r2SCAN+U run on CrCuO3 (No. 62) finished: atomic volume = 9.2 Å^3/atom
r2SCAN run on GaAl3O6 (R3) finished: atomic volume = 8.8 Å^3/atom
PBE run on CuK2Sb (No. 63) finished: atomic volume = 33.4 Å^3/atom
r2SCAN run on Mn4Na3N4 (No. 123) finished: atomic volume = 14.0 Å^3/atom
HSE06 run on Sn4SrBaAs4 (No. 164) finished: atomic volume = 30.6 Å^3/atom
r2SCAN+U run on MnO2H (No. 15) finished: atomic volume = 9.9 Å^3/atom [measured: MnO2H (Pnma): volume = 8.72 Å³/atom (diffraction)]
r2SCAN run on Rb2O (P-62m) finished: atomic volume = 23.5 Å^3/atom [measured: Rb2O (Fm-3m): volume = 25.52 Å³/atom (diffraction)]
PBE run on Fe7Ta4Si6 (No. 229) finished: atomic volume = 12.8 Å^3/atom
r2SCAN+rVV10 run on Sn2La4BrCl3 (No. 164) finished: atomic volume = 31.3 Å^3/atom
r2SCAN+U run on Mn2O4H (No. 11) finished: atomic volume = 8.9 Å^3/atom
r2SCAN run on PtYAs (No. 194), NM calculation finished: atomic volume = 20.2 Å^3/atom
r2SCAN+U+rVV10 run on VSr2O3Cl (No. 129) finished: atomic volume = 15.6 Å^3/atom